- tungsten boride W2B (Pbcn): PET-MAD-S 1.6 (machine-learned potential) volume per atom 13.0 Å³ per atom; vs observed: W2B (I4/mcm): volume = 12.26 Å³/atom (diffraction)